Calculated properties

| formula | space group | case | observed | functional | volume [Å3/atom] |
|---|---|---|---|---|---|
| Nb4Co4Ga2BiSb | I-4, tetragonal | - | - | r²SCAN | 16.6 |
| Nb2VC3 | P-3m1, trigonal | - | - | r²SCAN | 10.5 |
| Ti2MoPd3Ge3 | Amm2, orthorhombic | - | - | HSE | 15.3 |
| Sr2AuP | R-3m, rhombohedral | - | - | r²SCAN | 31.5 |
| In3B3AlAs7 | R3m | - | - | r²SCAN | 21.1 |
| Sr2ScTaO6 | I4/m, tetragonal | - | - | AM05 | 13.0 |
| ZnS | R3m, rhombohedral | - | ZnS (4-layer polytype, P63mc): volume = 19.81 Å³/atom (diffraction) | Stillinger-Weber (force field) | 19.7 |
| Co3Si | P63/mmc, hexagonal | uniaxial strain ε = +1.2% along [0001] | - | HSE | 10.0 |
| In4AlAs5 | R3m | - | - | HSE | 27.3 |
| In4Al2NSbAs4 | Pm, monoclinic | - | - | PET-OMat-S (machine-learned potential) | 25.9 |
| ordered In0.5Al0.5O | Pna21, orthorhombic | - | - | SevenNet-0 (machine-learned potential) | 16.7 |
| ZnGa2HfN4 | I-42m, tetragonal | - | - | PET-OMat-S (machine-learned potential) | 12.7 |
| MgZr2Ti | P4/mmm | - | - | EAM (force field) | 21.2 |
| ordered Mg0.5Zn0.5O | P4/mmm, tetragonal | uniaxial strain ε = -1.5% along [110] | - | DFT-LDA | 9.1 |
| Mg2GeSe4 | Fd-3m, cubic | - | - | HSE | 22.8 |
| BF2 | P21/c | at 2 GPa | BF2 (P21/c) at ambient pressure: volume = 14.07 Å³/atom (diffraction) | rVV10 | 11.7 |
| Zr3Ti3Al2Si | P-62m, hexagonal | - | - | HISS | 18.4 |
| Hf2ZrS6 | P-31m, trigonal | - | - | DFT-LDA | 20.4 |
| AgAuCdSiS4 | I-4, tetragonal | - | - | r²SCAN | 22.1 |
| TiAgZnSn | P4mm, tetragonal | - | - | optB86b-vdW | 17.9 |
| half-Heusler ScAuSn | F-43m, cubic | - | volume = 22.04 Å³/atom (diffraction) | r²SCAN | 22.6 |
| Sc2Zn | I4/mmm, tetragonal | - | - | r²SCAN | 20.9 |
| PbZrO3 | P21/m, monoclinic | external pressure of 12 GPa | PbZrO3 (Pbam) at ambient pressure: volume = 14.25 Å³/atom (300 K, diffraction) | r²SCAN+rVV10 | 12.6 |
| ordered In2.5Ga0.5PBi2 | C2, monoclinic | - | - | r²SCAN+SOC | 32.7 |